Compound & Symmetry & Case & observed & Functional & Remark & Calculated E$_{gap}$ [eV] \\
\hline
Sr$_{15}$MgSn$_{16}$O$_{48}$ & I$\bar{4}$2m, No. 121 & - & - & HSE06 & - & 3.54 \\
ZrAsS & P4/nmm, No. 129 & - & - & HSE06 & - & 0.00 \\
Cu3ScSe3 & R-3 & - & - & HSE06 & - & 1.67 \\
Tl$_{2}$ZnTe$_{2}$ & Ibam, No. 72 & - & - & HSE06 & - & 0.87 \\
barium orthovanadate & R$\bar{3}$m, No. 166 & - & optical gap 4.0 eV (rhombohedral, fundamental absorption boundary, optical absorption) & HSE06 & - & 5.38 \\
La$_{2}$SnO & I$\bar{4}$2d, No. 122 & - & - & HSE06 & without spin-orbit coupling & 0.08 \\
MgPdF$_{6}$ & R$\bar{3}$, No. 148 & - & - & r2SCAN & - & 2.45 \\
LuWO4 & P2/c & - & - & HSE06 & - & 1.58 \\
Ag$_{2}$CdSnTe$_{2}$Se$_{2}$ & C2, No. 5 & - & - & G0W0 with spin-orbit coupling & - & 0.37 \\
HgIn4Te2Se & Cm & - & - & HSE06 & - & 0.94 \\
BaPbGeO$_{4}$ & P2$_{1}$2$_{1}$2$_{1}$, No. 19 & - & - & HSE06 & - & 4.77 \\
LuSi & Cmcm & - & band gap 0 eV (metallic, no gap) & r2SCAN & - & 0.00 \\
Sb2TeS2 & R3m & - & - & HSE06 & - & 0.92 \\
CoSbS & P213 & - & CoSbS (Pbca): optical gap 0.62 eV (roughly, below 200 K, by extrapolating the optical absorption edge, on a single crystal) & HSE06 & - & 1.40 \\
η2-CuAl & C2/m & - & band gap 0 eV (metallic, no gap) & PBEsol & - & 0.00 \\
In$_{3}$AlAs$_{4}$ & P$\bar{4}$3m, No. 215 & - & - & r2SCAN+rVV10 & - & 0.72 \\
CsCl-type ZrRu & - & - & - & r2SCAN & - & 0.00 \\
Sr$_{7}$Zr$_{8}$Sb(BO$_{3}$)$_{16}$ & P1, No. 1 & - & - & r2SCAN0 & - & 3.44 \\
1T-germanium disulfide & P$\bar{3}$m1, No. 164 & - & GeS2 (amorphous): optical gap 3.15 eV & HSE06 & - & 1.36 \\
Ga$_{5}$SnSb$_{3}$Te & P1, No. 1 & - & - & HSE06 & - & 0.76 \\
Sb4Te3Se3 & Pmc21 & - & Sb2Se1.5Te1.5 (alloy): optical gap 0.09 eV (optical properties) & DD-r2SCANH with spin-orbit coupling & - & 0.93 \\
MgHgSi2As4 & I-4 & - & - & DD-RSH-CAM with spin-orbit coupling & - & 1.51 \\
chalcopyrite silver aluminum telluride & - & - & band gap 2.27 eV (chalcopyrite, direct) & an optimally tuned hybrid with spin-orbit coupling & - & 2.34 \\
Mg$_{2}$CdZnS$_{4}$ & Pmn2$_{1}$, No. 31 & - & - & DD-RSH-CAM with spin-orbit coupling & - & 4.42 \\
BaLa4Ti4O15 & P3c1 & - & BaLa4Ti4O15 (P-3c1): band gap 3.85 eV (powder, diffuse reflectance onset) & HSE06 & - & 4.54 \\
delafossite LuAgO$_{2}$ & R$\bar{3}$m, No. 166 & - & - & HSE06 & - & 3.51 \\
Sm2Sn2O7 & Fd-3m & - & - & HSE06 & 4f levels left out & 4.50 \\
LiSi$_{2}$N$_{3}$ & Cmc2$_{1}$, No. 36 & - & optical gap 6.4 eV (the energy of exciton creation, at an unstated temperature, by diffuse reflectance) & evGW0 & - & 7.63 \\
PbMg3Zn12Te16 & I-4m2 & - & - & HSEsol & - & 1.07 \\
SrAlSiN3 & Pmn21 & - & - & r2SCAN+rVV10 & - & 3.75 \\
Mg2SnSiP4 & I-4 & start: r²SCAN & - & GW (G₀W₀@r2SCAN) & - & 2.55 \\
Sc$_{4}$Ti$_{3}$O$_{12}$ & R$\bar{3}$, No. 148 & - & - & HSE06 & - & 4.27 \\